DFT results

[HSE06] SrO2 (Pa-3): calculated E_g = 5.22 eV
[r2SCAN] rhombohedral HfNb₂WC₃ (hafnium niobium tungsten carbide) (R3m, #160), at 3 GPa: calculated E_g = 0.00 eV
[r2SCAN] trigonal Ga₂Al₄P₃As₃ (P3m1, #156): calculated E_g = 1.53 eV
[HSE06] TaNi2 (Fd-3m): calculated E_g = 0.00 eV
[HISS+SOC] cubic Pd-Al compound PdAl₂ (Fm3̄m, #225), at 16 GPa: calculated E_g = 0.00 eV
[HSE06] CaGaAsO (P63mc): calculated E_g = 2.43 eV
[HSE12s] Cs2RbKCd4P4 (C2/m): calculated E_g = 0.99 eV
[r2SCAN] tetragonal chromium(III) nitride (I4/mmm, #139), ε_biax = -1% in the (110) plane: calculated E_g = 0.00 eV
[HSE06] tetragonal Ta-Ni-Al compound TaNi₄Al₅ (P4/mmm, #123), ε_biax = +0.5% in the (001) plane: calculated E_g = 0.00 eV
[LDA] Na2O (P42/mnm): calculated E_g = 1.06 eV
[HSE06] Pb2SeTe (P-3m1): calculated E_g = 1.34 eV [observed: PbSe0.5Te0.5 (alloy, Fm-3m): band gap 0.3 eV (300 K, optical gap)]
[HISS] FeRh2Te4 (P-1): calculated E_g = 0.00 eV
[HSE03] cubic Na-Sr-Hg-Bi compound NaSrHgBi (F4̄3m, #216), ε_biax = -4.5% in the (001) plane: calculated E_g = 0.33 eV
[PBEsol] rhombohedral Sc-Cd-Cu-Zn compound Sc₄CdCu₂Zn (R3̄m, #166), ε_biax = +1.5% in the (0001) plane: calculated E_g = 0.00 eV
[r2SCAN] monoclinic HfZrB (hafnium zirconium boride) (P2/m, #10), ε_biax = -1.6% in the (001) plane: calculated E_g = 0.00 eV
[PBEsol] rhombohedral BaSrTl₂I₆ (barium strontium thallium iodide) (R3, #146), +4.5% uniaxial deformation along [0001], cell otherwise fixed: calculated E_g = 3.31 eV
[PBEsol] monoclinic Sn₄Ge₇C₅ (Pm, #6): calculated E_g = 0.00 eV
[HSE06+D3] orthorhombic C₄H₁₁NO₂S (Pmn2₁, #31): calculated E_g = 7.79 eV
[HSEsol] L1₂-ordered Pt₃Ag: calculated E_g = 0.00 eV
[PBEsol] monoclinic Cd₂HgZnS₄ (cadmium mercury zinc sulfide) (Pm, #6), ε_biax = +1.5% in the (001) plane: calculated E_g = 0.66 eV
[mTASK] rhombohedral Y₄N₃ (yttrium nitride) (R3̄m, #166), at 8 GPa: calculated E_g = 0.00 eV
[r2SCAN] Ac2La4O8IBr (I4/mmm): calculated E_g = 3.24 eV
[BEEF-vdW] monoclinic TiTa₂WS₈ (titanium tantalum tungsten sulfide) (P2/m, #10): calculated E_g = 0.00 eV
[sX-LDA] trigonal HfZrVS₆ (hafnium zirconium vanadium sulfide) (P312, #149): calculated E_g = 0.00 eV
[r2SCAN] tetragonal Fe-Co-Ga compound FeCo₅Ga₂ (I4/mmm, #139): calculated E_g = 0.00 eV
[DD-RSH-CAM] BaSBr (C2/m): calculated E_g = 3.82 eV
[HSE06] MgHg2Te3 (Cmc21): calculated E_g = 1.07 eV
[HSE06] orthorhombic Sr-Zn-In compound Sr₆ZnIn (Cmmm, #65): calculated E_g = 0.00 eV
[PBEsol+DMFT] monoclinic BaLaFeSnO₆ (Pc, #7) (remark: not the ground state): calculated E_g = 3.56 eV
[HSE06] Pb4Sn4S2Te5Se (P2/m): calculated E_g = 0.32 eV
[HSE06] orthorhombic GaAl₄AsSb₄ (Imm2, #44), at 3 GPa: calculated E_g = 1.42 eV
[PBEsol] orthorhombic AgFe₂SbTe₄ (Aem2, #39), ε_biax = +2.4% in the (001) plane: calculated E_g = 0.00 eV